Calculated properties

We ran HSE06+D3(BJ) on TaW2S4Se2 in P3m1 and found that its N(E) within ~0.2 eV of EF is 0.181 states/eV per atom. When SnPbSeTe in #99 is calculated with PET-MAD-S 1.6 (machine-learned potential), the V/N is 31.6 Å^3/atom. We ran DFT-HSE06 on AlGa3P2As2 in #42 and found that its V/N is 21.6 Å^3/atom. When TlMnF3 in Pm-3m (+2% uniaxial strain along [001], other dimensions held) is calculated with AM05, the maximum site-projected spin moment is 4.526 μ_B. Measurements on unstrained TlMnF3 (cubic perovskite, Pm-3m) find an ordered moment of 4.9 μB (for Mn, 4.2 K, neutron diffraction). We ran DFT-r2SCAN on copper germanium sulphide (Cu2GeS3) in #44 and found that its a is 3.746 Å, its b lattice parameter is 11.10 Å, its unit-cell parameter c is 5.277 Å, its density is 4.478 g/cm³, its mean NN distance is 2.246 Å and its distance from germanium to the closest atom in its first coordination shell is 2.210 Å. Experimentally, Cu2GeS3 (tetragonal) has a density of 4.45 g/cm³. When AlGaPAs in #25 is calculated with DFT-PBEsol, the lowest optical phonon frequency at Γ (imaginary shown as negative) is 93.99 cm^-1, the average ε∞ is 10.39 and the direction-averaged n(0) is 3.223. We ran PBE0 on Ca2SrAs2 in #164 and found that its calculated direct gap Eg,dir is 2.966 eV. When SrLaO2Br in #107 is calculated with revTPSS, the ΔEf is -2.95 eV atom⁻¹. When Ca4Se3 in #166 is calculated with DFT-r2SCAN, the bulk elastic modulus is 40 GPa. When C10H9BrClNO2 in #4 (2 GPa) is calculated with r²SCAN+rVV10+SOC, the calculated direct gap Eg,dir is 3.976 eV. We ran HISS+SOC on LiNi4Hf in #216 and found that its N(E) within ~0.2 eV of EF is 0.395 states/eV per atom. We ran DFT-PBEsol on LaTiSc2O6 in #146 and found that its N(E) within ~0.2 eV of EF is 0.525 states/eV per atom, its spin polarisation near the Fermi level is 98.48 % and its maximum site-projected spin moment is 0.696 μ_B. When Ru4Ti3 in #139 is calculated with DFT-r2SCAN, the V/N is 14.6 Å^3/atom. We ran r²SCAN0 on C8H4Cr2O8P2 in #64 and found that its calculated band-gap energy is 4.09 eV. We ran PET-MAD-S 1.6 (machine-learned potential) on Ta3In2S6 in R32 and found that its ΔEf is -1.09 eV atom⁻¹. When Zr3O in R-3c is calculated with vdW-DF2, the N(E) within ~0.2 eV of EF is 0.482 states/eV per atom. We ran DFT-r2SCAN on HgMg3S3Te in P3m1 and found that its calculated band-gap energy is 0.45 eV. When Al6Ga2Ru in #189 is calculated with DFT-PBEsol, the lowest optical phonon frequency at Γ (imaginary shown as negative) is 92.43 cm^-1. We ran DFT-PBEsol on Mn2YbGe2 in #139 (under biaxial strain of -1.6% in the (001) plane) (remark: not the ground state) and found that its V/N is 15.8 Å^3/atom. In experiments on unstrained Mn2YbGe2 (I4/mmm), the volume is 17.89 Å³/atom (diffraction). When La2As4O8BrCl in #139 is calculated with DFT-PBEsol (remark: doubtful: the gap is so narrow that the bands may be inverted), the electron effective mass m* is 0.18 m₀. When Sc2CoO in #166 (-2% uniaxial strain parallel to [0001]) is calculated with DFT-HSE06, the calculated band-gap energy is 0.00 eV. We ran r²SCAN+D3(BJ) on antimony(V) chloride (SbCl5) in #194 (remark: doubtful) and found that its mh* (harmonic average over directions) is 3.829 m₀. We ran SCAN on a two-dimensional (2D) nanosheet of NbW3S7Se and found that its N(E) within ~0.2 eV of EF is 0.281 states/eV per atom. When Ga3AuSc3Ge2 in #189 is calculated with DFT-HSE06 (remark: without LO-TO splitting), the maximum zone-center phonon frequency (no LO-TO splitting) is 244 cm^-1.